## F2 Kr1 (Fm-3m), at 4 GPa
optPBE-vdW results
remark: doubtful: a missing or small moment may come from starting with too little spin, or none
calculated bandgap: 0.0 eV

## Cu1 Hf1 La3 S7 (P63)
M05-2X results
calculated bandgap: 5.1 eV

## In5 Ru6 Sn1 (Cmmm)
SG4 results
calculated bandgap: 0.0 eV

## La1 O9 Sc3 Y2 (Cm)
HSE06 results
calculated bandgap: 4.9 eV

## MgCdTe2 (Amm2)
WC results
calculated bandgap: 1.3 eV

## Br6 Ge1 Mn2 (C2/m)
MVS results
calculated bandgap: 2.5 eV

## C1 Cl2 N2 Sr2 (P-3m1)
mTASK results
calculated bandgap: 7.2 eV

## Cu4Zr2Te5S (Cm), +4.5% biaxial strain in the (001) plane, other dimensions held
HSE06 results
calculated bandgap: 0.9 eV

## Au2Ni2SnBi (Cmcm)
PBEsol results
calculated bandgap: 0.0 eV

## fergusonite YNbO4 (C2/c)
r2SCANh results
calculated bandgap: 5.0 eV
measured: band gap 4.55 eV (monoclinic fergusonite, powder, UV-vis diffuse reflectance)

## As1 W1 (I41md), same cell size and shape as TaAs
PBEsol results
calculated bandgap: 0.0 eV

## Co1 Ga3 Ni2 (P4/mmm)
LAK results
calculated bandgap: 0.0 eV

## In3NbO7 (C2221)
HSE06 results
calculated bandgap: 2.7 eV

## ordered Ba0.5Ca0.5N2 (C2), +3% shear deformation between [001] and [010]
HSE06 results
calculated bandgap: 0.0 eV

## Al2 Co1 Cu1 (I4/mmm), uniaxially strained by +2% along [110]
WC results
calculated bandgap: 0.0 eV

## Hf1 Mg1 Sb2 Ti2 (I4mm)
PBEsol+DMFT results
calculated bandgap: 0.0 eV

## Au1 Co1 Cu4 Sn6 (P-3m1), at 10 GPa
PBEsol results
calculated bandgap: 0.0 eV

## ordered Mg0.2Zn0.8O (Immm)
HSE06 results
calculated bandgap: 3.1 eV
measured: Mg0.2Zn0.8O (wurtzite, P63mc): band gap 3.58 eV (film, 300 K, UV-Vis transmittance and reflectance)

## ordered Ba0.25Sr0.75TiO3 (Amm2)
optB86b-vdW results
calculated bandgap: 1.8 eV
measured: Ba0.25Sr0.75TiO3 (alloy, Pm-3m): band gap 3.4 eV (film, UV-vis spectrophotometry)

## Ge1 P2 (Pa-3)
PBEsol results
calculated bandgap: 0.0 eV

## Al2 Au5 Ca2 (P4/mmm), +0.5% (100) biaxial strain
r²SCAN results
calculated bandgap: 0.0 eV

## Al1 Ga6 N3 P4 (R3m)
PBEsol results
calculated bandgap: 0.0 eV

## B4 Mn2 Mo1 (Immm)
SCAN+rVV10 results
calculated bandgap: 0.0 eV

## Cd1 Pb4 S5 (Immm)
PBEsol results
calculated bandgap: 0.5 eV